Calculated properties

Compound & Space group & System & Theory & Remark & Result & experiment \\
\hline
Ag$_8$Ga$_7$SbO$_{16}$(-111) surface & #1 & - & r²SCAN & may be polar & surface energy per unit area 0.75 J/m2 & - \\
LiSc6Ir5 & Immm & - & r²SCAN & - & B$_0$ 149 GPa & - \\
Y2MgO & R-3m & - & r²SCAN & - & B$_0$ 65 GPa & - \\
Hf$_3$TiN$_4$ & #166 & - & r²SCAN & - & magnetic moment 0.00 μ_B/atom & - \\
Ni$_5$B$_2$ & #15 & - & RPBE & on (11−1) & electrochemical double layer capacitance per unit area at the RPBE level 17.6 μF/cm²; zero-charge potential calculated with the RPBE functional -0.04 V & - \\
Ba3Lu4O9 & R32 & - & r2SCAN+rVV10 & - & calculated density 8.16 g/cm^3; energy relative to competing phases 8 meV per atom; E$_{coh}$ 6.71 eV per atom & - \\
SrPtIn & #62 & - & r²SCAN & - & atomic volume 24.5 Å^3/atom & - \\
Al4GeO8 & C2/m & interstitial Mg & the study of a defect (r2SCAN, against HSE06's band edges) & - & ΔH$_f$ of the defect at E$_F$ = E$_{VBM}$ + E$_g$/2 in its most favorable growth limit 1.55 eV; midgap interstitial formation energy E$_{form}$ relative to the elemental phase -1.91 eV & - \\
Nd$_2$Pd$_5$Ge$_2$(001) surface & #123 & - & RPBE & - & RPBE-calculated hydrogen adsorption energy ΔE_H* -0.332 eV; RPBE adsorption energy of CO -0.82 eV; RPBE adsorption energy of H relative to that of CO 0.48 eV & - \\
K$_2$BaSnTe$_4$ & #121 & - & DD-r2SCANH with spin-orbit coupling & - & theoretical band-gap energy 1.86 eV & - \\
Na$_4$BaGe$_2$Si$_{10}$B$_2$O$_{30}$(110) surface & #2 & - & r²SCAN & may be polar & surface energy per unit area 1.35 J/m2 & - \\
alpha-Ta2C & P-3m1 & (0001) surface & r²SCAN & on (0001), with the saddle 0.45 eV below the gas & r2SCAN activation energy for H$_2$O dissociation from the gas phase 0.00 eV & - \\
YTa2N4 & Cmcm & - & r²SCAN & - & energy cost of the most favourable interchange of two atoms of different species 2.43 eV & - \\
LaBiO$_3$ & #15 & - & r2SCAN+rVV10 & - & atomic volume 18.7 Å^3/atom & - \\
Sb$_4$Te$_3$Se$_3$ & #26 & - & r2SCAN+rVV10 & - & atomic volume 31.5 Å^3/atom & - \\
Ni$_{27}$GeSi$_{26}$ & #221 & - & r²SCAN & - & atomic volume 11.0 Å^3/atom & - \\
CaPtGa$_4$ & #63 & - & r2SCAN+rVV10 & - & calculated density 7.82 g/cm^3; energy relative to competing phases 41 meV per atom; E$_{coh}$ 4.03 eV per atom; total density of states (TDOS) at E$_F$ 0.27 per eV per atom & - \\
tetragonal chromium monoboride & - & - & r²SCAN & - & atomic volume 8.2 Å^3/atom & CrB (Cmcm): volume = 8.55 Å³/atom (diffraction) \\
magnesium metasilicate (MgSiO$_3$) & #61 & - & a hybrid's calculation of manganese's light (HSE06 ΔSCF on r2SCAN+U's structure, scaled to measurement) & - & photon energy of Mn(II) emission 1.839 eV & - \\
Cs$_{12}$FeIr$_3$F$_{28}$(11-1) surface & #71 & - & r²SCAN & perhaps lowered by a distortion & surface energy per unit area 0.22 J/m2 & - \\
Ba$_8$Sr$_7$Bi$_8$In$_8$ZrO$_{48}$(010) surface & #1 & - & r²SCAN & may be polar & surface energy per unit area 0.97 J/m2 & - \\
BaCuTe$_2$ & #129 & - & r2SCANh & - & magnetic moment 0.00 μ_B/atom & - \\
beta-germanium(IV) selenide & #14 & F$_{\mathrm{i}}$ & the study of a defect in DD-RSH-CAM (with r2SCAN+rVV10's lattice and size correction) & - & E$_C$ − E$_D$ (DD-RSH-CAM) 1.71 eV; defect acceptor ionization energy E$_A$ − E$_V$ from DD-RSH-CAM 1.54 eV; deepest defect level from the nearest band edge (DD-RSH-CAM) 1.54 eV & - \\
Bi2CoFeO6 & R3 & - & r²SCAN & - & B$_0$ 125 GPa & - \\
PbCu2TeSe2 & Imm2 & - & r²SCAN & - & magnetic moment 0.00 μ_B/atom & - \\
SrCu$_2$Al$_9$ & #141 & - & r²SCAN & - & calculated density 3.71 g/cm^3; energy relative to competing phases 57 meV per atom; E$_{coh}$ 3.66 eV per atom; total density of states (TDOS) at E$_F$ 0.36 per eV per atom & - \\
G-phase Ti$_6$Ni$_{16}$Ge$_7$ & - & - & DFT-LDA & - & B$_0$ 215 GPa & - \\
InGa7N8 & Cm & (001) surface & r2SCAN+rVV10 & - & surface energy per unit area 1.95 J/m2 & - \\
Hf3TiO8 & I-42m & - & r²SCAN & - & theoretical band-gap energy 3.88 eV & - \\
Pd$_{13}$Te$_3$(110) surface & #227 & - & RPBE & - & RPBE-calculated hydrogen adsorption energy ΔE_H* -0.47 eV; RPBE adsorption energy of CO -1.541 eV; RPBE adsorption energy of H relative to that of CO 1.07 eV & - \\
In5As3Se3 & Pmm2 & - & derived from HSE06, and from the study of doping limits (r2SCAN, against HSE06's band edges) & - & energy span from the hole-doping limit to the electron-doping limit 0.95 eV & - \\
LaMg$_6$Ga$_2$ & #123 & S$_{\mathrm{i}}$ & r²SCAN & - & binding energy E$_b$ of one inserted S atom 1.76 eV; ΔV on adding one S atom 21.6 Å3; change in total magnetic moment of the cell on adding one S atom 0.00 μ_B & - \\